monoclinic CrCa$_2$PO$_7$ (space group Cm) was studied in DFT-r2SCAN, where its largest spin moment on one atom equals 0.807 μB.
Measurements on RuLaBa2O6 (P-1) find an ordered moment of 1.96 μB (powder, for Ru, neutron diffraction). Within HISS, cubic RuLaBa$_2$O$_6$ (space group Fm$\bar{3}$m) (remark: not the ground state) is found to have a largest spin moment on one atom of 2.009 μB.